Crystal	Space group	System	Method	Remark	Result	experiment
AuNiTe4	P2/m	Al on the Au site (Al(Au)), 1 in every 4 substituted	DFT (r2SCAN)	-	electronic DOS in a window of about ±0.4 eV centered on the Fermi energy 0.492 states/eV per atom	-
hafnium lead carbide MAX phase	-	-	DFT (r2SCAN)	-	a 3.369 Å; c lattice constant 14.61 Å; density 13.33 g/cm3; mean distance to the closest neighbouring atom 2.495 Å; shortest interatomic contact 2.282 Å	a = 3.358 Å (powder)
SrLaNiO4	I4mm	-	HSE12	-	largest local spin magnetic moment μ_spin 1.262 μ_B	-
beta-KP2BiSe6	-	Sn on the Bi site (Sn(Bi)), 1 in every 4 substituted	DFT (r2SCAN)	-	ΔE_sub 0.70 eV	-
Pd3Se2	Cmcm	-	DFT (r2SCAN)	-	electronic DOS in a window of about ±0.4 eV centered on the Fermi energy 0.589 states/eV per atom	-
Zn2RhY3	P4/mmm	neutral Y-site vacancy (V(Y)) (8-fold site), cell size N_atoms = 24	DFT (r2SCAN)	-	electronic DOS in a window of about ±0.4 eV centered on the Fermi energy 0.653 states/eV per atom	-
Ni3Pd3Ge2Si(10-10)	P-62m	film thickness 16.1 Å	r2SCAN+rVV10	-	electronic DOS in a window of about ±0.2 eV centered on the Fermi energy 0.332 states/eV per atom	-
MoWGe2Si2(110)	P4/mmm	film thickness 4.6 Å	HSE12s+SOC	-	calculated band gap Eg 0.00 eV	-
Ca8As5Se	I-4	neutral Ca-site vacancy (V(Ca)) (site 1 of 2), cell size N_atoms = 28	DFT (r2SCAN)	-	electronic DOS in a window of about ±0.4 eV centered on the Fermi energy 0.448 states/eV per atom	-
Al3Ag2Ni	P-6m2	neutral Ni-site vacancy (V(Ni)), cell size N_atoms = 24	DFT (r2SCAN)	-	average outward relaxation of the first-neighbor shell around the defect -0.084 Å; largest displacement magnitude among host-lattice atoms 0.087 Å	-
PtTiS3Se	Cm	-	rev-vdW-DF2	-	calculated band gap Eg 0.33 eV	-
Ga2Rh2Sr(100)	P4/nmm	film thickness 8.7 Å	HLE17	-	electron work function 3.98 eV	-
Al2Ga3NP4(010)	Cm	film thickness 3.7 Å	DFT (PBEsol)	-	ionization potential (IP) 5.91 eV	-
ZnAg2Sr(11-20)	R3m	film thickness 4.5 Å	hybrid DFT (HSE06)	doubtful: it includes the strain energy of another functional's geometry	E_surf 0.63 J/m²	-
Al2SnTe	I-42d	-	hybrid DFT (HSE06)	-	calculated band gap Eg 1.68 eV	-
Ta3Hf2Ge4	P2_1/c	Zn on the Ge site (Zn(Ge)) (next to 1 Ge, 4 Hf and 4 Ta), 1 in every 16 substituted	hybrid DFT (HSE06)	-	ΔE_sub 0.35 eV	-
SnSiTe3	P-31m	2D slab, 1-layer-thick film	r2SCAN+rVV10	-	mean distance to the closest neighbouring atom 2.583 Å; z_max − z_min of the atomic positions 3.940 Å; a 7.085 Å	-
Ag2Au	Fddd	Cu on the Ag site (Cu(Ag)) (next to 8 Ag and 4 Au), 1 in every 16 substituted	DFT (r2SCAN)	-	a 5.883 Å; b-axis lattice constant 5.885 Å; c lattice constant 23.77 Å; average distance from the dopant site to its 12 nearest neighbors 2.851 Å; per-atom volume change ΔV/V0 -1.270 %	-
AlSiP	P3m1	In substituting for Al (next to 3 P and 1 Si), 1 in 18	PET-OMat-S (machine-learned potential)	-	ΔE_sub 0.76 eV	-
La2Ag2O5	C2/m	(100) surface, 18.4 Å film	DFT (PBEsol)	-	calculated band gap Eg 0.00 eV	-
AgAu4	I4/mmm	neutral native Ag interstitial (Ag(i)), cell size N_atoms = 25	hybrid DFT (HSE06)	-	electronic DOS in a window of about ±0.4 eV centered on the Fermi energy 0.214 states/eV per atom	-
ZnCsAs	P6_3/mmc	neutral F at an interstitial site (F(i)), 24-atom cell, chemical potentials of the pure elements	DFT (PBEsol)	-	formation enthalpy -3.48 eV	-
PdRhSc2	P4/mmm	-	r2SCAN+SOC	doubtful: it includes the strain energy of another functional's geometry	formation energy from the elements -1.00 eV per atom	-
Pt5Ti(100)	Cmmm	film thickness 7.7 Å	TM	-	electron work function 5.13 eV	-